PBEsol run on rutile CrO2 finished: plasma energy (carriers by spin, majority) = 2.1 eV, states at Fermi level (carriers by spin, majority) = 0.29 per eV per atom, electron phonon coupling lambda (carriers by spin, majority) = 0.58, transport electron phonon coupling (carriers by spin, majority) = 0.53
r²SCAN run on tetragonal LaMg8Zn4 (I4/mmm) finished: plasma energy = 4.5 eV, root mean square Fermi speed = 0.75 ×10⁶ m/s, states of both spins at Fermi level = 0.28 per eV per atom, electron phonon coupling lambda = 0.25, transport electron phonon coupling = 0.25, phonon energy below which half of the transport coupling lies = 13 meV
PBEsol + SOC run on L10 AgAu finished: plasma energy = 8.0 eV, root mean square Fermi speed = 1.23 ×10⁶ m/s, coupling weighted logarithmic mean phonon energy = 10 meV, coupling weighted root mean square phonon energy = 12 meV, lambda times mean square phonon energy = 23 meV², phonon energy below which half of lambda lies = 11 meV; vs expt.: Au0.5Ag0.5 (alloy, Fm-3m): plasma energy 9.02 eV (film, Drude term of a Drude plus two-critical-point model)
r²SCAN run on tetragonal ZrNiP2 (P4/nmm) finished: plasma energy = 3.9 eV, root mean square Fermi speed = 0.60 ×10⁶ m/s, states of both spins at Fermi level = 0.24 per eV per atom, electron phonon coupling lambda = 0.33, transport electron phonon coupling = 0.38, phonon energy below which half of the transport coupling lies = 20 meV
r²SCAN run on Sr3Ca2Al9 (R-3m) finished: plasma energy (a) = 3.9 eV, plasma energy (c) = 1.4 eV
r²SCAN run on trigonal ZrCu2P2 (P-3m1) finished: plasma energy = 2.7 eV, root mean square Fermi speed = 0.63 ×10⁶ m/s, coupling weighted logarithmic mean phonon energy = 21 meV, coupling weighted root mean square phonon energy = 27 meV, lambda times mean square phonon energy = 94 meV², phonon energy below which half of lambda lies = 18 meV
PBEsol + SOC run on HfZr4C5 (I4/mmm) finished: plasma energy = 3.0 eV, root mean square Fermi speed = 0.60 ×10⁶ m/s, states of both spins at Fermi level = 0.12 per eV per atom, electron phonon coupling lambda = 0.16, transport electron phonon coupling = 0.18, phonon energy below which half of the transport coupling lies = 57 meV
PBEsol + SOC run on tetragonal YAu2 (I4/mmm) finished: plasma energy (a) = 4.8 eV, plasma energy (c) = 4.7 eV
r²SCAN run on tetragonal La2Zn7In (P-4m2) finished: plasma energy = 4.6 eV, root mean square Fermi speed = 0.52 ×10⁶ m/s, states of both spins at Fermi level = 0.61 per eV per atom, electron phonon coupling lambda = 0.67, transport electron phonon coupling = 0.72, phonon energy below which half of the transport coupling lies = 10 meV
PBEsol + SOC run on Ni2ZrSn (Fm-3m) finished: plasma energy = 3.9 eV, root mean square Fermi speed = 0.42 ×10⁶ m/s, states of both spins at Fermi level = 0.51 per eV per atom, electron phonon coupling lambda = 0.73, transport electron phonon coupling = 0.78, phonon energy below which half of the transport coupling lies = 7.6 meV
PBEsol + SOC run on cubic RhPtZn2 (Fm-3m) finished: plasma energy = 5.8 eV, root mean square Fermi speed = 0.74 ×10⁶ m/s, coupling weighted logarithmic mean phonon energy = 13 meV, coupling weighted root mean square phonon energy = 17 meV, lambda times mean square phonon energy = 27 meV², phonon energy below which half of lambda lies = 14 meV
r²SCAN run on Rh5Zn4Ga (P4/mmm) finished: plasma energy (a) = 6.7 eV, plasma energy (c) = 5.5 eV
r²SCAN run on Mg6Si2N (Fm-3m) finished: plasma energy = 3.4 eV, root mean square Fermi speed = 0.45 ×10⁶ m/s, coupling weighted logarithmic mean phonon energy = 22 meV, coupling weighted root mean square phonon energy = 27 meV, lambda times mean square phonon energy = 330 meV², phonon energy below which half of lambda lies = 24 meV
r²SCAN run on hexagonal V4GaC3 (P63/mmc) finished: plasma energy = 2.6 eV, root mean square Fermi speed = 0.27 ×10⁶ m/s, coupling weighted logarithmic mean phonon energy = 35 meV, coupling weighted root mean square phonon energy = 46 meV, lambda times mean square phonon energy = 470 meV², phonon energy below which half of lambda lies = 33 meV
r²SCAN run on Cu6ZnGe (P-6m2) finished: plasma energy = 7.0 eV, root mean square Fermi speed = 0.88 ×10⁶ m/s, states of both spins at Fermi level = 0.29 per eV per atom, electron phonon coupling lambda = 0.30, transport electron phonon coupling = 0.30, phonon energy below which half of the transport coupling lies = 15 meV
r²SCAN run on cubic Ti7NbN8 (Fm-3m) finished: plasma energy = 7.0 eV, root mean square Fermi speed = 0.67 ×10⁶ m/s, states of both spins at Fermi level = 0.40 per eV per atom, electron phonon coupling lambda = 0.99, transport electron phonon coupling = 1.30, phonon energy below which half of the transport coupling lies = 23 meV
r²SCAN run on ω-Zr (P6/mmm) finished: plasma energy = 4.0 eV, root mean square Fermi speed = 0.41 ×10⁶ m/s, states of both spins at Fermi level = 0.84 per eV per atom, electron phonon coupling lambda = 0.56, transport electron phonon coupling = 0.56, phonon energy below which half of the transport coupling lies = 15 meV; vs expt.: Zr (hcp, P63/mmc): electron–phonon coupling constant 0.41
PBEsol + SOC run on tetragonal Ti4WIr3 (I4/mmm) finished: plasma energy (a) = 3.9 eV, plasma energy (c) = 2.5 eV
r²SCAN run on YNi3Al9 (R32) finished: plasma energy = 3.4 eV, root mean square Fermi speed = 0.65 ×10⁶ m/s, coupling weighted logarithmic mean phonon energy = 26 meV, coupling weighted root mean square phonon energy = 31 meV, lambda times mean square phonon energy = 130 meV², phonon energy below which half of lambda lies = 27 meV
PBEsol + SOC run on monoclinic Ta2PdS6 (C2/m) finished: plasma energy = 2.2 eV, root mean square Fermi speed = 0.49 ×10⁶ m/s, coupling weighted logarithmic mean phonon energy = 15 meV, coupling weighted root mean square phonon energy = 21 meV, lambda times mean square phonon energy = 140 meV², phonon energy below which half of lambda lies = 14 meV
r²SCAN run on tetragonal NdCuAl3 (I4mm) finished: plasma energy = 4.6 eV, root mean square Fermi speed = 0.80 ×10⁶ m/s, coupling weighted logarithmic mean phonon energy = 19 meV, coupling weighted root mean square phonon energy = 24 meV, lambda times mean square phonon energy = 120 meV², phonon energy below which half of lambda lies = 16 meV
r²SCAN run on Sr2Pd2Al (Fdd2) finished: plasma energy = 2.4 eV, root mean square Fermi speed = 0.30 ×10⁶ m/s, states of both spins at Fermi level = 0.63 per eV per atom, electron phonon coupling lambda = 0.43, transport electron phonon coupling = 0.44, phonon energy below which half of the transport coupling lies = 11 meV
PBEsol + SOC run on orthorhombic MoPt2 (Immm) finished: plasma energy = 5.6 eV, root mean square Fermi speed = 0.54 ×10⁶ m/s, states of both spins at Fermi level = 0.62 per eV per atom, electron phonon coupling lambda = 0.44, transport electron phonon coupling = 0.55, phonon energy below which half of the transport coupling lies = 17 meV
r²SCAN run on V3CP (Cmcm) finished: plasma energy (a) = 3.6 eV, plasma energy (b) = 2.8 eV, plasma energy (c) = 4.5 eV